First-principles data

| Compound | Space group | Case | Theory | Remark | Result | experiment |
|---|---|---|---|---|---|---|
| rhombohedral Mg2LaNi9 | R-3m, #166 | -1% biaxial strain in the (0001) plane | PET-OMat-S (machine-learned potential) | - | energy relative to the unstrained structure 2.053 meV per atom; average in-plane normal stress (+ tensile, − compressive) -2.452 GPa | - |
| orthorhombic GaVO4 | Cmmm, #65 | - | MACE-MPA-0 (machine-learned potential) | - | bulk modulus 174 GPa | - |
| trigonal Mg2Pb2Se3Te | P3m1, #156 | - | r²SCAN | - | average electron effective mass 0.65 m₀ | - |
| monoclinic CuIn2Al3O8 | Cm, #8 | +0.8% biaxial strain in the (001) plane | SevenNet-l3i5 (machine-learned potential) | - | average volume per atom 11 Å³ per atom | - |
| Si3Sn | Cm | on the lattice of Ga3Sn | PBEsol | without LO-TO splitting | maximum zone-center phonon frequency (no LO-TO splitting) 312 cm^-1 | - |
| low cristobalite (SiO2) | - | +0.75% shear strain between [110] and [001] | r²SCANh | - | computed bandgap 7.1 eV | unstrained SiO2 (phase not stated): band gap 9.0 eV (indirect) |
| rhombohedral ordered Mg0.5Zn0.5O | R-3m, #166 | -0.8% uniaxial strain along [1-100] | rev-vdW-DF2 | - | average volume per atom 10 Å³ per atom | - |
| tetragonal SrAl2SnO6 | I-42m, #121 | - | r²SCAN | - | hole conductivity effective mass (directional harmonic mean) 1.271 m₀ | - |
| monoclinic NbCr2RuCN | Pm, #6 | +1% biaxial strain in the (001) plane | PBE | - | maximum first-shell bond length around chromium 1.972 Å; lattice strain perpendicular to the (001) planes -0.709 % | - |
| Tl2Ge2Cl3Br3 | P-4m2 | - | rSCAN | - | computed bandgap 0.4 eV | - |
| CsCl-type HfIr | - | - | SevenNet-0 (machine-learned potential) | - | average volume per atom 18 Å³ per atom | - |
| CuBr2 | - | two-dimensional crystal | PBE | doubtful | magnetic moment 0.3 μB per atom | - |
| orthorhombic In2Ga2SeTe3 | Fmm2, #42 | +5.4% shear strain between [010] and [100] | PBE | - | average nearest-neighbour interatomic distance 2.769 Å; shortest center-to-vertex distance in the Se coordination polyhedron 2.465 Å; maximum first-shell bond length around selenium 2.465 Å | - |
| tetragonal NaZnP | P4/nmm, #129 | -3% uniaxial strain along [001] | PBE+D3 | - | average volume per atom 18 Å³ per atom | - |
| cubic Cu2Se | Pn-3m, #224 | - | PBE+U | - | average electron effective mass 0.27 m₀ | - |
| beta-Pb3P2O8 | - | - | rev-vdW-DF2 | - | hole conductivity effective mass (directional harmonic mean) 1.753 m₀ | - |
| Ga5P4As | I-4m2 | - | PBE | - | enthalpy of formation -0.4 eV per atom | - |
| orthorhombic ordered Mg0.5Hg0.5F2 | Cmmm, #65 | -1.6% biaxial strain in the (100) plane | CHGNet 0.3.0 (machine-learned potential) | - | energy relative to the unstrained structure 4.056 meV per atom; average in-plane normal stress (+ tensile, − compressive) -2.715 GPa | - |
| trigonal ordered Cd0.5Hg0.5Se | P3m1, #156 | - | PBE+D3 | without LO-TO splitting | maximum zone-center phonon frequency (no LO-TO splitting) 181 cm^-1 | - |
| trigonal Sc2AlB3N6 | P3m1, #156 | - | r²SCAN+D3(BJ) | - | mass per unit volume 3.047 g/cm^3; average nearest-neighbour interatomic distance 1.787 Å; a 2.700 Å; c 20.15 Å; avg. 1NN shell distance (Sc site) 2.111 Å | - |
| trigonal CrVO2F4 | P31, #144 | - | PBE+U | - | a 5.125 Å; c 13.27 Å | - |
| trigonal ordered Ga0.5Al0.5N | P3m1, #156 | - | rSCAN | - | computed bandgap 3.4 eV | - |
| CoAsO3 | R3c | +3% biaxial strain in the (0001) plane | MACE-MPA-0 (machine-learned potential) | doubtful: it relaxed to a cell whose proportions differ from the given one's by over 8% | energy relative to the unstrained structure 14.58 meV per atom; average in-plane normal stress (+ tensile, − compressive) 5.563 GPa | - |
| Hf2Ti2S4TeSe3 | - | two-dimensional crystal, +1.5% uniaxial strain along a shortest lattice vector, other dimensions held | PBEsol | doubtful | WF 5.4 eV | - |
| orthorhombic Ag5CuIn2 | Pmm2, #25 | +1% uniaxial strain along [010] | PBE | - | electronic DOS in a window of about ±0.2 eV centered on the Fermi energy 0.341 states/eV per atom; energy relative to the unstrained structure 0.517 meV per atom; stress along the uniaxial loading direction (positive for tension) 0.601 GPa | - |
| monoclinic Sc2Cd3SnO8 | Cm, #8 | - | HSE06 | - | computed minimum direct energy gap 2.621 eV | - |
| wurtzite GaP | P63mc, #186 | - | PBE | - | enthalpy of formation -0.4 eV per atom | GaP (cubic, F-43m): formation enthalpy -102 kJ/mol |
| orthorhombic CdHgSeTe | Pmm2, #25 | +5.4% shear strain between [001] and [010] | r²SCAN | - | energy relative to the unstrained structure 5.712 meV per atom; tangential stress 1.059 GPa | - |
| B19′ NiTi | - | -3% biaxial strain in the (010) plane | PBE | - | lowest zone-center optical phonon frequency (negative if imaginary) 155.1 cm^-1 | - |
| Ag3In4Sn | Pm | -1% uniaxial strain along [001] | MACE-MPA-0 (machine-learned potential) | - | energy relative to the unstrained structure 0.136 meV per atom; stress along the uniaxial loading direction (positive for tension) -0.177 GPa | - |
| tetragonal Ca4PSbO | I4mm, #107 | -0.8% biaxial strain in the (001) plane | PBE | - | hole conductivity effective mass (directional harmonic mean) 0.343 m₀; energy relative to the unstrained structure 1.306 meV per atom; average in-plane normal stress (+ tensile, − compressive) -1.009 GPa | - |
| trigonal Ba3P6N8O6 | P-3, #147 | - | PBEsol | - | average volume per atom 13 Å³ per atom | volume 13.03 Å³/atom (297 K, diffraction) |